Formula  Space group  System  Method  Remark  Result  measured
Al2AsSb  R3m  +1% [11-20] uniaxial strain  r2SCAN  -  theoretical minimum vertical band gap 0.814 eV  -
B4PAsSb2  Amm2  -1.5% equibiaxial strain in (010)  B3LYP  -  theoretical minimum vertical band gap 1.836 eV  -
SrPt3P  P4mm  -  PET-MAD-S 1.6 (machine-learned potential)  -  min. optical phonon freq. at Γ (imag. as negative) 79.38 cm⁻¹  -
CaBi  P63/mmc  under biaxial strain of +1.6% in the (0001) plane, other dimensions fixed  PBEsol  doubtful  strain energy per atom 4.517 meV atom⁻¹  -
TiFe2Co2Au  Imm2  +2% biaxial strain in the (001) plane  LDA  doubtful  net spin moment 1.07 μB per atom  -
MgCuIn  F-43m  -  LAK  -  theoretical band gap 0.00 eV  -
BaSrCa2O2Se2  P3m1  -  TASK  -  hole effective mass mh* harmonically averaged over directions 1.565 mₑ  -
WSCl4  P-1  at 1.5 GPa  r2SCAN+D3(BJ)  -  atomic volume 23.6 Å3/atom  WSCl4 (P-1) at ambient pressure: volume = 26.27 Å³/atom (diffraction)
vacancy-ordered double perovskite Cs2PbCl6  Fm-3m  -  PBEsol  without LO-TO splitting  top zone-centre optical mode 265 cm⁻¹  -
NiSi2  Fm-3m  shear strain of +4.5% between the [110] and [001] directions  mBEEF  -  density of states within about 0.2 eV of the Fermi energy 0.287 states/eV per atom; Fermi-surface average of vF 6.412 10⁵ m/s; strain energy per atom 4.848 meV atom⁻¹; shear stress σs 2.718 GPa  -
purple plague (AuAl2)  Fm-3m  +2.4% biaxial strain in the (001) plane  LDA  without LO-TO splitting  top zone-centre optical mode 292 cm⁻¹  -
CdZn3S3Se  R3m  -  Stillinger-Weber (force field)  -  min. optical phonon freq. at Γ (imag. as negative) 61.43 cm⁻¹  -
Ga2SnSi3O11  P1  -  r2SCAN+D3(BJ)  -  average electron effective mass 0.59 mₑ  -
Be2SeS  Imma  -  SCAN+rVV10  -  atomic volume 17.5 Å3/atom  -
MgFeO2  P4/mmm  -  SOGGA  -  net spin moment 1.00 μB per atom  -
cubic CaSiO3 perovskite  Pm-3m  +1.5% equibiaxial strain in (110)  r2SCAN  -  strain energy per atom 7.054 meV atom⁻¹; average in-plane stress (tensile positive) 8.053 GPa  -
InPd  P63/mmc  -  MACE-MPA-0 (machine-learned potential)  -  formation energy per atom -0.43 eV atom⁻¹  InPd (Pm-3m): formation enthalpy = -122.8 kJ/mol (powder, 320 K, liquid-tin solution calorimetry)
CaLaIn4  Imm2  -3% uniaxial strain along [100]  r2SCAN+D3(BJ)-ATM  -  density of states within about 0.2 eV of the Fermi energy 0.489 states/eV per atom; strain energy per atom 6.030 meV atom⁻¹; uniaxial stress (tension positive) -2.276 GPa  -
Mo2Sn3Sb  Fmm2  -  PBEsol+DMFT  -  maximum PM-phase persistent d-shell moment 0.125 Bohr magnetons; highest instantaneous on-site magnetic moment of the d electrons 1.734 Bohr magnetons; mass enhancement m*/m 1.119  -
TiMoNiAl  F-43m  -  PBEsol  without LO-TO splitting  top zone-centre optical mode 324 cm⁻¹  -
MgBi2HfO6  R3  -  BLYP  doubtful: it includes the strain energy of another functional's geometry  formation energy per atom -2.20 eV atom⁻¹  -
RbAlSi  P-6m2  -  PET-MAD-S 1.6 (machine-learned potential)  -  atomic volume 30.1 Å3/atom  -
Ge4S2Se5Te  P3m1  -  LDA  doubtful: it includes the strain energy of another functional's geometry  formation energy per atom -0.16 eV atom⁻¹  -
Cu2GaSbSe4  I-42m  -  r2SCAN  -  formation energy per atom -0.31 eV atom⁻¹  -
TaNO  C2/m  -2.4% biaxial strain in the (001) plane  r2SCAN  -  theoretical minimum vertical band gap 2.867 eV  unstrained TaNO (C2/m): smallest direct gap = 2.59 eV (powder, optical)
In2Al2P3Sb  R3m  +2% biaxial strain in the (11-20) plane, other dimensions held  r2SCAN+SOC  -  strain energy per atom 10.03 meV atom⁻¹; average in-plane stress (tensile positive) 3.058 GPa  -
Hg3ZnTe4  Pm  -  PBEsol  -  atomic volume 32.8 Å3/atom  -
SrCaMgTeO6  Cm  -  r2SCAN+D3(BJ)-ATM  -  ε(0) 20.7  -
Mg2HfZn6  P6/mmm  -  PBEsol  -  formation energy per atom -0.13 eV atom⁻¹  -
MgPbP2  I-42d  -  PET-OMAD-S (machine-learned potential)  -  modulus of rigidity (Hill average) 19.88 GPa; isotropic Young's modulus in the Voigt–Reuss–Hill (VRH) scheme 52.80 GPa; c11 65.82 GPa; c12 43.02 GPa; c13 43.41 GPa; c33 69.19 GPa  -
BaCaGeS4  P21/m  -  PBEsol  -  atomic volume 24.6 Å3/atom  -
AgCu2SbTe4  I-42m  at 4 GPa  r2SCAN  -  atomic volume 27.6 Å3/atom  -